Calculated properties

The (11-20) surface of Cd2PI (space group P3m1) (6.5 Å film) was studied in DFT (PBEsol), where its electron affinity (EA) equals 3.9 eV.
Within hybrid DFT (HSE06), CuP<sub>2</sub>(001) (space group P2<sub>1</sub>/c, #14) (thickness t = 13.7 Å) (remark: doubtful: the step to a band edge, which was taken from another method's bands, may not hold here) is found to have an electron affinity (EA) of 5.1 eV.
Within DFT (PBEsol), the (0001) surface of β-Ge3N4 (space group P63/m) (6.2 Å film) is found to have an electron affinity (EA) of 5.3 eV.
wurtzite InP(10-10) (thickness t = 3.6 Å) was studied in DFT (PBE), where its electron affinity (EA) equals 3.1 eV. In experiments on InP (cubic, F-43m), the electron affinity is 4.4 eV.
A sheet of 1T-HfSe2 (space group P-3m1) (4 layers) was studied in DFT (LDA), where its electron affinity (EA) equals 5.3 eV.
Within DFT (r2SCAN), the (010) surface of Ge2SeTe (space group Cm) (8.1 Å film) is found to have an electron affinity (EA) of 4.1 eV.
Within DFT (PBE), a (010) film of SnSiO4 (about 10 Å thick ({110} on the underlying tetragonal axes)) is found to have an electron affinity (EA) of 5.7 eV.
Within DFT (PBEsol), a 2D slab of AuH<sub>4</sub>CoO<sub>4</sub> (space group P-1, #2) (layer count 1) is found to have an electron affinity (EA) of 2.9 eV.
A 2D slab of ordered Hf<sub>0.75</sub>Zr<sub>0.25</sub>S<sub>2</sub> (space group C2/m, #12) (layer count 1) was studied in vdW-DF-cx, where its electron affinity (EA) equals 5.2 eV.
Within PBEsol0, the (11-20) surface of InAlSbAs (space group P3m1) (6.6 Å film) is found to have an electron affinity (EA) of 3.9 eV.
wurtzite MgTe(10-10) (thickness t = 12.0 Å) was studied in DFT (LDA), where its electron affinity (EA) equals 3.9 eV.
orthorhombic SnS(010) (space group Pnma, #62) (thickness t = 4.0 Å) was studied in DFT (PBEsol), where its electron affinity (EA) equals 4.0 eV. Experimentally, SnS (Pnma) has an electron affinity of 3.65 eV (single crystal, 300 K, XPS and IPES).
The (11-20) surface of B2AsSb (space group P3m1) (7.1 Å film) was studied in DFT (PBE), where its electron affinity (EA) equals 4.2 eV.
Within vdW-DF2, the (010) surface of SrSO3 (space group P21/m) (10.5 Å film) is found to have an electron affinity (EA) of 2.5 eV.
Within DFT (PBE), a 2D slab of orthorhombic GeS (N = 2 layers) is found to have an electron affinity (EA) of 3.4 eV. In experiments on GeS (Pnma), the electron affinity is 4.11 eV (photoemission ionisation energy minus band gap).
A 2D slab of MgSn<sub>5</sub>O<sub>6</sub> (space group Pmm2, #25) (N = 2 layers) was studied in HSE06@PBE (remark: doubtful), where its electron affinity (EA) equals 3.5 eV.
scheelite ZrGeO<sub>4</sub>(001) (thickness t = 5.3 Å) was studied in BLYP, where its electron affinity (EA) equals 3.6 eV.
LiGaSe<sub>2</sub>(11-20) (space group R3m, #160) (thickness t = 12.2 Å) was studied in DFT (PBE), where its electron affinity (EA) equals 4.6 eV.
In<sub>3</sub>PSb<sub>2</sub>(010) (space group Imm2, #44) (thickness t = 20.1 Å) was studied in HSE03, where its electron affinity (EA) equals 4.1 eV.
Ga<sub>3</sub>P<sub>2</sub>As(11-20) (space group P3m1, #156) (thickness t = 3.9 Å) was studied in DFT (PBE), where its electron affinity (EA) equals 3.7 eV.
Within PBEsol+D3, a 2D slab of Sb<sub>2</sub>Te<sub>3</sub> (space group R-3m, #166) (layer count 1) is found to have an electron affinity (EA) of 4.0 eV.
Within PBE0@PBE, a sheet of ZrSn2S6 is found to have an electron affinity (EA) of 4.9 eV.
A 2D slab of Janus SnSSe (space group P3m1, #156) (N = 2 layers) was studied in DFT (LDA) (remark: doubtful), where its electron affinity (EA) equals 5.3 eV.
The (010) surface of CdAs (space group Pbca) (3.9 Å film) was studied in DFT (PBEsol), where its electron affinity (EA) equals 3.8 eV.